Simulation summary

DFT (r2SCAN) predicts that Sr7Si21N32 (Pm, #6) has a bulk modulus of 167 GPa.

When MoS2 (P63/mmc) is measured, the formation enthalpy is -275.7 kJ/mol (hexagonal, 298 K). rev-vdW-DF2 predicts that 2H-MoS2 has an enthalpy of formation of -0.95 eV/atom.

hybrid DFT (HSE06) gives Hg3In2O6 (P63/mcm) a theoretical bandgap of 2.60 eV.

r2SCAN+rVV10 gives Zn4(NH2)(OH)2F5 (Pm, #6) an EST(h⁺) of 0.79 eV and a separation between the STH level and the top of the valence band of 1.78 eV.

DFT (r2SCAN) predicts that Co2Ni5Al (P4/mmm, #123) (elements: metals) has a lowest energy change on exchanging the positions of two dissimilar atoms of 0.16 eV.

DFT (r2SCAN) predicts that Co5Al3 (I4/mmm) has a modulus of elasticity in shear of 115 GPa and an E-modulus of 288 GPa.

DFT (r2SCAN) gives MgBe2P2 (P-3m1, #164) a net magnetic moment μ of 0.00 μB per atom.

DFT (r2SCAN) gives Fe5Co4Si (Cmmm, #65) a mean atomic volume of 11.3 Å³ per atom.

DFT (r2SCAN) predicts that MgIr2O4 (Fd-3m, #227) has a mean atomic volume of 11.6 Å³ per atom.

DFT (r2SCAN) predicts that a H interstitial defect (H_i) in Y6Zr21C26 (Fm-3m, #225) has an Eb of one added H atom of 1.52 eV, a ΔV on adding one H atom of -0.4 Å3 and a change in total magnetization of the cell upon insertion of one H atom of -0.96 μ_B.

r2SCAN+rVV10 predicts that a (11-20)-oriented surface of NiAs-type BeTe has a vacuum work function of 5.75 eV.

r2SCAN, harmonic gives Be4ThN4 (Cmmm) a r2SCAN frequency of the lowest optical mode at Γ (negative values denote imaginary frequencies) of 53 1/cm, a r2SCAN frequency of the highest-lying Γ phonon before the LO-TO correction of 1014 1/cm, a lowest r2SCAN vibrational frequency among modes that double the unit cell (negative for an imaginary mode) of 13 1/cm, a r2SCAN imaginary soft-mode frequency (most negative value, 0 if none) of 0 1/cm, a r²SCAN maximum phonon frequency ω_max of 1029 1/cm and an average phonon frequency ⟨ω⟩ calculated with r2SCAN of 562 1/cm.

r2SCAN+rVV10 gives Na3ScF6 (R-3, #148) a modulus of elasticity in shear of 19 GPa and an E-modulus of 51 GPa.

DFT (r2SCAN) predicts that a (111)-oriented surface of Mo3B2 (P4/mbm, #127) has a surface energy σ of 3.08 J/m2.

r2SCAN+rVV10 predicts that RbIr4GaAl2Ge (P4/nmm, #129) has a bulk modulus of 48 GPa.

RPBE against the same structure relaxed again gives B2 PdAl (Pm-3m) (compare: structure) a ΔE (RPBE) relative to the lower-lying structure in the trial report of 35 meV per atom.

DFT (r2SCAN) gives a (103)-oriented surface of RuBe8Ge7P16 (P-4, #81) (remark: may be polar) a surface energy σ of 1.23 J/m2.

DFT (r2SCAN) gives Ni6Pd5Ge6 (Cmm2) a modulus of elasticity in shear of 50 GPa and an E-modulus of 136 GPa.

DFT (r2SCAN) gives the (101) surface of Al3Mo8N16 (P2/m) a vacuum work function of 5.87 eV.

As measured, V2O5 (Pmmn) has a volume of 12.65 Å³/atom (diffraction). DFT (r2SCAN) gives zeta-V2O5 a mean atomic volume of 12.5 Å³ per atom.

DFT (r2SCAN) predicts that MgHf5N6 (C2/m, #12) has a mean atomic volume of 11.4 Å³ per atom.

hybrid DFT (HSE06) gives VBO4 (I41/amd) a theoretical Eg^dir of 2.43 eV.

a search for surface states (r2SCAN) predicts that Mg3Be8Al6Ge2N16 (P-3m1, #164) has a theoretical total in-gap energy width of surface states of 0.18 eV, a theoretical extent of occupied surface states into the band gap of 0.00 eV and a theoretical extent of unoccupied surface states into the band gap of 0.18 eV.

DFT (r2SCAN) predicts that Pt2Si3 (P21/c, #14) has a bulk modulus of 167 GPa.